## TiAgAl2 in P4/mmm, tetragonal, pressure: 3 GPa
EAM (force field) results
remark: doubtful: it relaxed to a cell whose proportions differ from the given one's by over 8%
mean atomic volume: 16.7 Å³ per atom

## Al4PSbAs2 in I-4, tetragonal, (001) plane strained biaxially by +2.4%
PBEsol results
strain-induced change in total energy: 8.210 meV per atom
half-trace of the in-plane stress tensor (compression negative): 2.279 GPa

## MgAlCH in P4/mmm, tetragonal, -0.75% axial strain in the [110] direction
r2SCAN results
calculated E_gap: 0.00 eV

## GeI2 (germanium(II) iodide), two-dimensional crystal
r2SCAN+D3(BJ) results
E_vac − E_CBM: 3.60 eV

## MgZn3O4 in P3m1, +1% biaxial strain in the (0001) plane
HSE06@PBE results
calculated E_g (direct): 2.995 eV
expt.: MgZn3O4 (alloy, P63mc): band gap = 3.83 eV (film, optical absorption)

## GeSi7 in Pm, +3% shear strain between [010] and [100]
PBEsol results
average nearest-neighbor distance: 2.348 angstrom
minimum first-shell distance around Si: 2.339 angstrom
maximum distance from Si to its first-shell neighbors: 2.406 angstrom

## SnGeTe2 in Pmc2_1, orthorhombic
rVV10 results
crystal density: 5.802 g/cm³
average nearest-neighbor distance: 2.869 angstrom
length of lattice vector a: 4.393 angstrom
lattice parameter b: 4.752 angstrom
unit cell dimension c: 12.24 angstrom
avg. NN distance at the Te site (3 neighbors): 2.943 angstrom

## Sr2OI2 in Cmmm, orthorhombic
LDA results
calculated E_gap: 2.31 eV

## CdMnTe2 in Cm, monoclinic, -1.5% axial strain in the [100] direction
PBE results
net magnetic moment μ: 0.00 μB/atom

## ReMn2Cu3Al6 in C2/m, monoclinic, +4.5% axial strain in the [001] direction
PET-OMat-S (machine-learned potential) results
strain-induced change in total energy: 7.490 meV per atom
uniaxial tensile stress (negative in compression): 3.898 GPa

## InAlB2Sb4 in Cm, monoclinic
LDA results
density of states within about 0.2 eV of the Fermi energy: 0.129 states/eV per atom

## TaNbW5Mo in R3m
optB86b-vdW results
remark: doubtful
density of states within about 0.2 eV of the Fermi energy: 0.387 states/eV per atom

## Hf3ZrO8 in Pmm2, orthorhombic, (100) plane strained biaxially by -1.2%
PBE results
remark: doubtful
reciprocal of the direction-averaged inverse hole effective mass: 1.221 m_0

## ZrPtSe4 in P2/c, -0.5% biaxial strain in the (100) plane
LDA results
calculated E_gap: 0.28 eV

## Al2Au in I4/mcm, +0.75% biaxial strain in the (110) plane
PBEsol results
mean atomic volume: 17.3 Å³ per atom
expt.: unstrained Al2Au (Fm-3m): volume = 18.00 Å³/atom (diffraction)

## W2MoGeSi5 in Cm, monoclinic, +3% axial strain in the [001] direction
optB88-vdW results
density of states within about 0.2 eV of the Fermi energy: 0.137 states/eV per atom
strain-induced change in total energy: 12.68 meV per atom
uniaxial tensile stress (negative in compression): 9.388 GPa